According to r²SCAN+rVV10, NaGaTeSe (Cc) has a calculated least direct gap of 2.21 eV and a calculated band gap with spin-orbit coupling of 2.10 eV.
At the r²SCAN+U level, tetragonal CoCuF6Li (P42nm) shows a calculated least direct gap of 0.60 eV.
At the HSE06 level, Cs2RbSrF5 (Immm) shows a calculated least direct gap of 7.16 eV and a calculated band gap with spin-orbit coupling of 7.12 eV.
At the HSE06 level, tetragonal Br2CsK2ORb (I4mm) shows a calculated least direct gap of 2.31 eV and a calculated band gap with spin-orbit coupling of 2.30 eV.
According to HSE06, CsRb2Bi (Fm-3m) has a calculated least direct gap of 1.04 eV, a calculated band gap with spin-orbit coupling of 0.48 eV and a calculated least direct gap with spin-orbit coupling of 0.57 eV.
At the r²SCAN level, orthorhombic rubidium tellurate (Ama2) shows a calculated least direct gap of 3.51 eV and a calculated band gap with spin-orbit coupling of 3.49 eV.
In the lab, SrNb2O6 (P21/c) shows a band gap of 4.18 eV (powder, UV-vis diffuse reflectance absorption edge). At the HSE06 level, hexagonal strontium metaniobate (P63/mcm) shows a calculated least direct gap of 5.26 eV and a calculated band gap with spin-orbit coupling of 5.23 eV.
According to HSE06, orthorhombic LaMg2N4Ta (Pmn21) has a calculated least direct gap of 3.71 eV, a calculated band gap with spin-orbit coupling of 3.42 eV and a calculated least direct gap with spin-orbit coupling of 3.69 eV.
In the lab, Cu3S4V (P-43m) shows a band gap of 1.3 eV (infrared absorption edge). According to HSE06, sulvanite (Cu3S4V) has a calculated least direct gap of 2.38 eV and a calculated band gap with spin-orbit coupling of 2.01 eV.
At the HSE06 level, monoclinic Cl4Cs2KTl (P2/m) shows a calculated least direct gap of 4.99 eV, a calculated band gap with spin-orbit coupling of 4.63 eV and a calculated least direct gap with spin-orbit coupling of 4.77 eV.
At the HSE06 level, Tb2Ge2O7 (P41212) (remark: 4f levels left out) shows a calculated least direct gap of 5.75 eV.
According to HSE06, rhombohedral RbSbTe2 (R-3m) has a calculated least direct gap of 1.64 eV, a calculated band gap with spin-orbit coupling of 0.99 eV and a calculated least direct gap with spin-orbit coupling of 1.42 eV.
According to HSE06, Ra2FeTaO6 (Fm-3m) has a calculated least direct gap of 3.22 eV and a calculated band gap with spin-orbit coupling of 3.09 eV.
According to r²SCAN+U, orthorhombic Sr3Fe2CmO8 (Amm2) has a calculated least direct gap of 0.51 eV and a calculated band gap with spin-orbit coupling of 0.23 eV.
At the r²SCAN+rVV10 level, monoclinic AcBi2Rb3S6 (C2/m) shows a calculated least direct gap of 2.65 eV and a calculated band gap with spin-orbit coupling of 2.00 eV.
At the HSE06 level, C8H12N2NiO4S2 (P21) shows a calculated least direct gap of 5.11 eV.
According to HSE06, tetragonal Br2Cs2F4Zr (I4/mmm) has a calculated least direct gap of 5.76 eV, a calculated band gap with spin-orbit coupling of 5.63 eV and a calculated least direct gap with spin-orbit coupling of 5.64 eV.
At the HSE06 level, hexagonal lanthanum oxysulfide shows a calculated least direct gap of 4.42 eV and a calculated band gap with spin-orbit coupling of 4.07 eV.
According to HSE06, trigonal HgI6NpV (P312) has a calculated least direct gap of 1.33 eV.
At the HSE06 level, RbCuInCl6 (C2) shows a calculated least direct gap of 3.14 eV.
At the HSE06 level, tetragonal AtEuH (P4/nmm) shows a calculated least direct gap of 2.70 eV and a calculated band gap with spin-orbit coupling of 2.20 eV.
At the HSE06 level, K3PmY2Se6 (C2/m) (remark: 4f levels left out) shows a calculated least direct gap of 3.21 eV.
According to r²SCAN+U, triclinic FeMg2O11V3 (P-1) has a calculated least direct gap of 2.46 eV.
At the r²SCAN+rVV10 level, monoclinic C8H14O12Sr2 (P21/c) shows a calculated least direct gap of 5.31 eV.
At the HSE06 level, monoclinic Bi2Cs2S6U (C2/m) shows a calculated least direct gap of 2.70 eV.
According to GW (G0W0 from r²SCAN), orthorhombic Nb6O16Sr (Amm2) has a calculated least direct gap of 3.81 eV, a quasiparticle weight at valence top of 0.73, a quasiparticle weight at conduction bottom of 0.78, a calculated band gap with spin-orbit coupling of 3.16 eV and a calculated least direct gap with spin-orbit coupling of 3.81 eV.
According to HSE06, Cs2Mg3H8 (C2/m) has a calculated least direct gap of 4.07 eV and a calculated band gap with spin-orbit coupling of 3.75 eV.
According to HSE06, Ge3Te2Se (P-3m1) has a calculated least direct gap of 0.42 eV, a calculated band gap with spin-orbit coupling of 0.27 eV and a calculated least direct gap with spin-orbit coupling of 0.27 eV.
According to HSE06, half-Heusler titanium nickel tin (F-43m) has a calculated least direct gap of 1.59 eV, a calculated band gap with spin-orbit coupling of 0.60 eV and a calculated least direct gap with spin-orbit coupling of 1.47 eV.
At the r²SCAN+U level, monoclinic Cl4CoF2K2 (C2/m) shows a calculated least direct gap of 0.84 eV.
According to HSE06, triclinic RbLiTeO3·2H2O (P1) has a calculated least direct gap of 5.63 eV, a calculated band gap with spin-orbit coupling of 5.20 eV and a calculated least direct gap with spin-orbit coupling of 5.60 eV.
At the HSE06 level, La2NCl2F (Ibam) shows a calculated least direct gap of 3.81 eV and a calculated band gap with spin-orbit coupling of 3.74 eV.